compound	symmetry	system	functional	remark	result	experimental value
Y2SSe2	P-6m2, hexagonal	-	rSCAN	-	hole conductivity effective mass (directional harmonic mean) 0.322 m_e	-
Ga5Ni3Er2	Ibam, orthorhombic	-	DFT-PBE	-	a-axis lattice constant 9.763 angstrom; lattice parameter b 12.30 angstrom; c 5.476 angstrom	-
CuSbS2	Pnma, orthorhombic	-0.5% uniaxial strain along [001]	DFT-PBEsol	-	a-axis lattice constant 6.017 angstrom; lattice parameter b 3.773 angstrom; c 14.07 angstrom; calculated density 5.187 g cm⁻³; average nearest-neighbor distance 2.321 angstrom; shortest Cu–neighbor distance in the first coordination shell 2.257 angstrom	CuSbS2 (Pnma): a = 6.016, b = 3.797, c = 14.499 Å (powder XRD, on the paper's own axes); unstrained CuSbS2 (chalcostibite, Pnma): density 4.959 g/cm³ (natural mineral, specific gravity)
GeSe2	-	sheet, +0.8% biaxial strain in its plane	DFT-PBEsol	doubtful	D(E) averaged from about 0.2 eV below to about 0.2 eV above EF 0.295 states/eV per atom	-
WReS2Te2	P3m1	-	PET-OMAD-S (machine-learned potential)	doubtful: it includes the strain energy of another functional's geometry	ΔHf -0.23 eV/atom	-
Nb2CN	P4/mmm, tetragonal	-	DFT-r2SCAN	-	calculated density 8.008 g cm⁻³; average nearest-neighbor distance 2.221 angstrom	-
AlCuRe2	Pmmm, orthorhombic	-	r²SCAN+rVV10	doubtful: it includes the strain energy of another functional's geometry	ΔHf 0.22 eV/atom	-
AlGaO3	Cm, monoclinic	-	DFT-PBEsol	-	cell volume per atom 10.0 Å³/atom	-
Ca2NCl	R-3m, rhombohedral	-3% uniaxial strain along [0001]	PET-OMAD-S (machine-learned potential)	-	cell volume per atom 18.1 Å³/atom	-
SnSi4C5	P3m1	-2.4% biaxial strain in the (0001) plane	PET-OMat-S (machine-learned potential)	without LO-TO splitting	highest phonon wavenumber at q = 0 (without LO–TO splitting) 922 cm⁻¹	-
ordered Bi2Se0.5S2.5	-	2D sheet	r²SCAN+D3(BJ)	-	calculated band-gap energy 1.58 eV	-
ordered NbTi3Si3.5Ge0.5	Pmmm, orthorhombic	at 6 GPa	DFT (LDA)	-	calculated band-gap energy 0.00 eV	-